Simulation summary

| formula | symmetry | system | functional | result | measured |
|---|---|---|---|---|---|
| Cd$_{3}$ZnTe$_{4}$ | P$\bar{4}$3m | - | r2SCAN+rVV10 | calculated E$_{g}$ (direct) 1.29 eV | - |
| ThGe$_{2}$ (thorium digermanide) | Cmmm | (1 0 1) surface | DFT-r2SCAN | surface formation energy 1.08 J m-2 | - |
| Li2CdGeS4 | Pmn21 | - | r2SCAN+rVV10 | volume per atom 21.0 Å3/atom | volume 21.10 Å³/atom (296 K, diffraction) |
| MgTi$_{4}$N$_{5}$ | I4/m | - | DFT-r2SCAN | ΔH$_{f}$ -1.81 eV per atom | - |